Calculated properties

With DFT-PBE, we obtain for orthorhombic lithium manganese silicate (Li$_{2}$MnSiO$_{4}$) (Fmm2) a largest single-site spin moment (m$_{max}$) of 4.746 μ_B.
Calculations on trigonal Zn$_{6}$S$_{5}$Se (P3m1) with DFT-PBEsol (remark: without LO-TO splitting) yield a maximum zone-center phonon frequency (no LO-TO splitting) of 337 cm-1.
Calculations on Pb4SnS3Te2 (I4mm) with DFT (r2SCAN) yield a cell parameter a of 4.376 Å, a unit-cell parameter c of 31.01 Å, a density ρ of 7.264 g/cm³ and a mean nearest-neighbour distance of 2.937 Å.
With PET-OMat-S (machine-learned potential), we obtain for TiZrO4 (R-3m) (at 20 GPa) a volume per atom of 10 Å³ per atom.
With WC, we obtain for cubic tin dioxide (SnO$_{2}$) (Fd-3m) a volume per atom of 29 Å³ per atom. As measured, SnO2 (P42/mnm) has a volume of 11.92 Å³/atom (diffraction).
Calculations on orthorhombic PtSn$_{4}$ (Ccce) with PET-MAD-S 1.6 (machine-learned potential) yield a formation energy from the elements of -0.2 eV per atom.
Calculations on BC2P (Pmm2) with MS2 yield a harmonic average of the effective mass of holes over crystal directions of 0.260 m₀.
With DFT-PBEsol, we obtain for trigonal In$_{2}$Al$_{4}$PAs$_{5}$ (P3m1) (+5.4% shear strain between [1-100] and [11-20]) a calculated bandgap energy of 0.0 eV.
With PBE+D3(BJ), we obtain for SrH4O3 (Pmc21) (-1.6% biaxial strain in the (100) plane) (remark: doubtful) a harmonic average of the effective mass of holes over crystal directions of 2.829 m₀.
Calculations on trigonal Zn$_{2}$STe (P3m1) (-0.75% biaxial strain in the (11-20) plane) with PBE+D3(BJ) yield an average electron effective mass of 0.14 m₀.
With DFT (r2SCAN), we obtain for beta-Ti$_{3}$Au (+1.6% biaxial strain in the (001) plane, other dimensions held) (remark: without LO-TO splitting) a maximum zone-center phonon frequency (no LO-TO splitting) of 309 cm-1.
With PET-OMAD-S (machine-learned potential), we obtain for tetragonal bismuth (Bi) (I4$_{1}$/amd) a volume per atom of 32 Å³ per atom. Experimentally, Bi (R-3m) has a volume of 35.39 Å³/atom (diffraction).
Calculations on tetragonal Pb$_{2}$ZrSnO$_{6}$ (I4mm) with MACE-MPA-0 (machine-learned potential) yield a lowest zone-center optical phonon frequency (negative if imaginary) of -82.11 cm-1.
With PBE+rVV10L, we obtain for orthorhombic PbCd$_{2}$S$_{3}$ (Cmmm) an electronic density of states near the Fermi level (within about 0.2 eV) of 0.103 states/eV per atom.
Calculations on a freestanding sheet of WMoO$_{6}$ (+3% biaxial strain in its plane) with hybrid DFT (HSE06) yield a calculated bandgap energy of 0.9 eV.
Calculations on HgCdSTe (P3m1) with TASK yield a calculated bandgap energy of 0.7 eV.